Calculated properties

Tl6SI4 [P4/mnc, tetragonal] | LDA | calculated direct gap Eg^dir: 1.07 eV; vs expt.: band gap 2.1 eV
rock-salt CsH | PBE+D3 | elastic modulus C33: 25.1 GPa | elastic modulus C44: 5.5 GPa | elastic modulus C66: 5.5 GPa
Zn2MoO4(TeO3) [P21, monoclinic], r2SCAN-optimized structure | r2SCAN with independent particles and HSE06's gap, where absorption reaches 1 per μm | calculated Eg^opt: 4.80 eV
TlPbI3 [Cmcm, orthorhombic] | r2SCAN+D4 | E_form: -0.8 eV/atom
Eu9MgB20O41S2 [P63/m, hexagonal] | revPBE+D3 | V/N: 10 A^3/atom
ZrAu2 [I4/mmm, tetragonal] | PBE | V/N: 19 A^3/atom
orthorhombic SrPbO3 [Pnma, orthorhombic] | optB86b-vdW | calculated energy gap: 0.8 eV; vs expt.: band gap 1.76 eV (optical)
Na2SiO3 [Cmc21, orthorhombic] | r2SCAN | E_form: -2.6 eV/atom; vs expt.: formation enthalpy -1554.9 kJ/mol (298 K)
ErAG (Er3Al5O12) | r2SCANh | V/N: 11 A^3/atom; vs expt.: volume 10.72 Å³/atom (102 K, diffraction)
hexagonal Laves phase NbFe2 | revPBE+D3 | V/N: 12 A^3/atom
KB3O5 [P21/c, monoclinic] | r2SCAN+D4 | E_form: -2.6 eV/atom; vs expt.: K2B6O10 (phase not stated): formation enthalpy -1107.4 kcal/mol (polycrystal, 298 K, solution calorimetry)
γ-Ni31Si12 | optB86b-vdW | μ_spin(Ni): 0.00 μ_B
Cu12Sb4S13 [I-43m, cubic] | PBEsol | a-axis lattice constant: 10.178 Å; vs expt.: a = 10.327 Å (tetrahedrite)
A15 V3Ir | B3LYP | Debye temperature: 503 K; vs expt.: Debye temperature 445 K (calorimetric, specific heat)
rock-salt RbBr [Fm-3m] | BLYP | a-axis lattice constant: 7.152 Å; vs expt.: a = 6.891 Å (293 K, X-ray back-reflection)
Y3Ga5O12 [Ia-3d], on the r2SCAN structure | TASK | calculated direct gap Eg^dir: 5.38 eV; vs expt.: band gap 6.6 eV (garnet, 298 K)
double perovskite Ba2GdNbO6 [I4/m, tetragonal], crystal structure from r2SCAN with D4 dispersion | HSE06 (remark: on the structure from r²SCAN+D4, of the electrons alone, at long wavelengths) | index of refraction (n): 2.07 | birefringence: 0.0167
Magnéli phase V4O7 | PBEsol | magnetic moment: 0.5 μB per atom
L12 Ni3Si | BEEF-vdW | a-axis lattice constant: 3.522 Å; vs expt.: a = 3.5 Å (L1_2)
huebnerite MnWO4 | r2SCAN, with HSE06's ε∞ | εs: 16; vs expt.: static permittivity 19.7 (polycrystal, 298 K)
Cs2AgBiBr6 [Fm-3m, cubic] | AM05 | a-axis lattice constant: 11.309 Å; vs expt.: a = 11.27 Å (cubic double perovskite, single crystal, single-crystal X-ray diffraction)
Ti3AlC2 MAX phase | B3LYP | Debye temperature: 794 K; vs expt.: Debye temperature 758 K (polycrystal, from elastic constants, ultrasonic pulse-echo)
Na2In2GeSe6 [Cc, monoclinic] | PBE | V/N: 30 A^3/atom; vs expt.: volume 28.33 Å³/atom (293 K, diffraction)
CaWO4 [I41/a, tetragonal], r2SCAN-optimized structure | r2SCAN with independent particles and HSE06's gap, at 589 nm | index of refraction (n): 2.01 | birefringence: 0.0458; vs expt.: refractive index 1.94 (at 420 nm), size of the birefringence 0.016 (scheelite, at 589 nm, natural)